Benchmark for CsI3 (Pnma)

### Density
| source | value | notes |
|---|---|---|
| PBEsol | 4.585 g/cm³ | calculated |
| r2SCAN | 4.27 g/cm³ | calculated |
| PBE | 3.983 g/cm³ | calculated |
| r2SCAN+rVV10 | 4.59 g/cm³ | calculated |
| experiment | 4.47 g/cm³ | - |

### Band gap
| source | value | notes |
|---|---|---|
| PBEsol | 1.79 eV | calculated |
| LDA | 1.75 eV | calculated |
| G0W0 with spin-orbit coupling | 3.40 eV | calculated |
| MS2 | 2.25 eV | calculated |
| optB88-vdW | 1.52 eV | calculated |
| PBE+D3(BJ) | 1.80 eV | calculated |
| r2SCAN+rVV10 | 2.04 eV | calculated |
| r2SCAN | 2.11 eV | calculated |
| HSE06@PBE | 2.70 eV | calculated |
| PBE | 1.86 eV | calculated |
| SCAN | 2.08 eV | calculated |
| GLLB-SC | 3.20 eV | calculated |
| HSE06 | 2.66 eV | calculated |
| PBE0@PBE | 3.36 eV | calculated |
| experiment | 1.79 eV | single crystal |

### Volume
| source | value | notes |
|---|---|---|
| PBE | 53.42 Å³/atom | calculated |
| optB88-vdW | 47.99 Å³/atom | calculated |
| PET-OMAD-S+D3(BJ) (machine-learned potential) | 41.3 Å³/atom | calculated |
| r2SCAN+rVV10 | 46.44 Å³/atom | calculated |
| r2SCAN | 49.99 Å³/atom | calculated |
| PET-OMat-S (machine-learned potential) | 53.82 Å³/atom | calculated |
| PET-OMAD-S (machine-learned potential) | 46.21 Å³/atom | calculated |
| MACE-MPA-0 (machine-learned potential) | 53.74 Å³/atom | calculated |
| PBEsol | 46.49 Å³/atom | calculated |
| experiment | 47.45 Å³/atom | diffraction |

### Bulk modulus
| source | value | notes |
|---|---|---|
| r2SCAN+rVV10 | 11 GPa | calculated |
| experiment | 5 GPa | high-pressure X-ray diffraction |

### Formation energy
| source | value | notes |
|---|---|---|
| MACE-MPA-0 (machine-learned potential) | -1.031 eV/atom | calculated |
| PBE | -1.002 eV/atom | calculated |
| r2SCAN | -1.137 eV/atom | calculated |
| PBEsol | -1.083 eV/atom | calculated |
| PET-OMAD-S+D3(BJ) (machine-learned potential) | -1.249 eV/atom | calculated |
| PET-OMAD-S (machine-learned potential) | -1.012 eV/atom | calculated |
| r2SCAN+rVV10 | -0.955 eV/atom | calculated |
| optB88-vdW | -1.292 eV/atom | calculated |
| experiment | -361 kJ/mol, or -0.935 eV/atom | formation enthalpy, orthorhombic |
| experiment | -361.9 kJ/mol, or -0.9377 eV/atom | formation enthalpy, 298.15 K, National Bureau of Standards evaluation of measurements |

### Highest zone-center phonon (calculated without LO-TO splitting)
| source | value | notes |
|---|---|---|
| r2SCAN+rVV10 | 151 cm⁻¹ | calculated |
| experiment | 149 cm⁻¹ | far-IR spectroscopy |